Q: What does HSE give for a substitutional La impurity at the Ti site (LaTi) (6-fold site) in TiO (titanium(II) oxide) (No. 189) (substituted fraction x = 1/18)?
A: The average DOS within approximately ±0.4 eV of the Fermi level is 0.098 states/eV per atom.

Q: What does mTASK give for the SrAg3Ga2(100) surface (No. 12) (film 14.8 angstroms in thickness)?
A: The work function φ is 2.65 eV.

Task: estimate the HSE result for Pt2ZnGa2 (No. 164).
Answer: average DOS within approximately ±0.4 eV of the Fermi level 0.264 states/eV per atom

Task: estimate the HSE result for the Zr6SiSb2(10-10) surface (No. 189) (film 19.5 angstroms in thickness).
Answer: calculated energy band gap 0.00 eV

Task: estimate the r²SCAN result for the BaCaSb(001) surface (No. 129) (film 17.6 angstroms in thickness).
Answer: average DOS within approximately ±0.2 eV of the Fermi level 1.641 states/eV per atom

Task: estimate the r²SCAN result for Ba8N4BrClI2 (No. 10).
Answer: alloy formation enthalpy from the R-3m parent compounds Ba4N2BrI and Ba4N2ClI 1.702 meV/atom

Q: What does LDA (VWN) give for Sr3GeO (Imma) (remark: doubtful: the gap is so narrow that the bands may be crossed or inverted)?
A: The calculated energy band gap is 0.06 eV.

Q: What does HSE give for ScAuAg (No. 129) (remark: doubtful: it includes the strain energy of another functional's geometry)?
A: The E_f is -0.62 eV per atom.

Experimentally, Mg0.5Zn0.5O (alloy, P63mc) has a band gap of 4.5 eV (film).
Q: What does HSE give for the ordered Mg0.5Zn0.5O(100) surface (No. 59) (film 7.5 angstroms in thickness)?
A: The calculated energy band gap is 2.12 eV.

Q: What does BEEF-vdW give for Ti6RhCu (No. 139) (remark: doubtful: it includes the strain energy of another functional's geometry)?
A: The E_f is -0.23 eV per atom.

Q: What does MACE-MPA-0 (machine-learned potential) give for NiRh3Al8 (No. 221)?
A: The E_f is -0.62 eV per atom.

Task: estimate the GGA-PBEsol result for a substitutional Fe impurity at the Zn site (FeZn) (site 3 of 4) in Zn6SSe5 (No. 25) (substituted fraction x = 1/24).
Answer: substitution energy E_sub 1.74 eV

Q: What does TM give for a sheet of CoTeI (No. 12) (1L)?
A: The ionization potential (IP) is 4.98 eV.

Q: What does MACE-MPA-0 (machine-learned potential) give for a neutral As vacancy (VAs) (4-fold site) in RbBe4As3 (No. 123) (32 atoms per supercell, pure elements as reference)?
A: The defect formation enthalpy ΔH_f is 2.77 eV.

Task: estimate the r2SCAN+rVV10 result for a substitutional Pb impurity at the As site (PbAs) in Cs2RbAsF6 (No. 225) (substituted fraction x = 1/4).
Answer: net spin magnetisation per cell 1 μB and maximum site-projected spin moment 0.234 μB

Task: estimate the HISS result for Hg2NBr (P63/mmc).
Answer: calculated largest gap near E_F 2.859 eV and calculated energy gap between occupied and unoccupied states 2.859 eV

Q: What does HSE give for a neutral Al vacancy (4-fold site) in LaGaAl3 (I4mm) (45-atom cell, from the pure elements) (remark: doubtful: it includes the strain energy of another functional's geometry)?
A: The defect formation enthalpy ΔH_f is 0.74 eV.

Task: estimate the HSE result for Si substituting for P (10-fold site) in Cs3RbCu2P2 (Pm) (1 in 8).
Answer: lattice parameter along the a axis 6.349 Å, cell length b 6.387 Å, c 6.999 Å, mean dopant–neighbour distance over the 2 closest atoms 2.322 Å and relative change in mean atomic volume 1.424 %

Task: estimate the GGA-PBEsol result for ScGaAl2N4 (No. 6).
Answer: E_f -1.27 eV per atom

Task: estimate the PET-OMAD-S (machine-learned potential) result for neutral antisite N on the C sublattice (NC) (next to 3 Hf and 3 Ta) in Hf2TaC2N (No. 156) (54 atoms per supercell, pure elements as reference).
Answer: defect formation enthalpy ΔH_f -1.35 eV

Task: estimate the LDA result for NiCu3Al2 (No. 156) (remark: doubtful: a missing or small moment may come from starting with too little spin, or none).
Answer: average DOS within approximately ±0.4 eV of the Fermi level 0.515 states/eV per atom

Task: estimate the r²SCAN result for a substitutional In impurity at the Pd site (InPd) (site 2 of 2) in PtPd3Te8 (No. 164) (substituted fraction x = 1/9).
Answer: substitution energy E_sub 0.35 eV

Q: What does N12 give for the Ti5GaSb2(101) surface (No. 140) (film 11.5 angstroms in thickness)?
A: The average DOS within approximately ±0.2 eV of the Fermi level is 1.197 states/eV per atom.

Q: What does GGA-PBEsol give for the (110) surface of MgCd4O5 (I4/mmm) (4.6 Å film)?
A: The calculated energy band gap is 0.18 eV.